crystal	space group	system	functional	remark	result	measured
Al2GaAs3	P63mc, no. 186	-	HSE	-	volume per atom 22.9 A^3/atom	-
VBr2	P-3m1, no. 164	-	r2SCAN+D3(BJ)	-	lattice parameter a 3.799 Å; unit-cell parameter c 6.134 Å; ρ_calc 4.564 g/cm³; ⟨dNN⟩ 2.637 Å; mean interatomic distance between bromine and its 3 nearest neighbouring atoms 2.637 Å	a = 3.77 Å (CdI2 type), density = 4.58 g/cm³ (hexagonal)
La3CSb	Pm-3m	-	DFT-LDA	-	volume per atom 26.7 A^3/atom	-
Sn2Ni3Cu2	R-3m, no. 166	-	HSE	-	calculated E_gap 0.00 eV	-
CrInCaF6	P312, no. 149	-	SevenNet-l3i5 (machine-learned potential)	-	wavenumber of the lowest-lying optical phonon at the Brillouin zone centre (negative if imaginary) 54.36 cm-1	-
IrBaH6	R-3m, no. 166	-	r²SCAN	-	volume per atom 12.1 A^3/atom	-
CaBa2Na3P2As	Amm2, no. 38	-	GGA-PBEsol	-	compression modulus 38 GPa	-
AgBC4N4	P-43m, no. 215	-1% strain applied along the [001] axis	SevenNet-l3i5 (machine-learned potential)	-	volume per atom 19.4 A^3/atom	-
Zr2HfSc3P6	C2/m, no. 12	-	r2SCAN+rVV10+SOC	-	heat of formation -1.64 eV atom⁻¹	-
Al4GaN2P3	I-4m2, no. 119	biaxial ε∥ = -2.4%, (001) plane	GGA-PBEsol	-	volume per atom 15.4 A^3/atom	-
zinc-blende GaAs	F-43m	+1.2% uniaxial strain along [111]	MS2	-	ΔE vs. the undeformed cell 1.423 meV per atom; stress along the uniaxial loading direction (positive for tension) 1.609 GPa	-
Ag2Cs4PAs	Amm2, no. 38	-	GGA-PBEsol	doubtful	average electron effective mass 0.36 mₑ	-
ZrBaO3	I4/mcm, no. 140	+1.5% [110]/[001] shear strain	r2SCAN+D3(BJ)-ATM	-	wavenumber of the lowest-lying optical phonon at the Brillouin zone centre (negative if imaginary) 17.00 cm-1; average high-frequency dielectric constant 4.487; direction-averaged n(0) 2.118	unstrained ZrBaO3 (Pm-3m): electronic permittivity = 4
Ta4Mo3	R-3m	-	WC	-	DOS within ~0.2 eV of EF 0.723 states/eV per atom	-
WTiC	P31m, no. 157	-	optPBE-vdW	-	heat of formation -0.52 eV atom⁻¹	-
Bi2Se3	P-3m1, no. 164	-	r2SCAN+D3(BJ)	-	volume per atom 29.5 A^3/atom	Bi2Se3 (R-3m): volume = 28.38 Å³/atom (diffraction)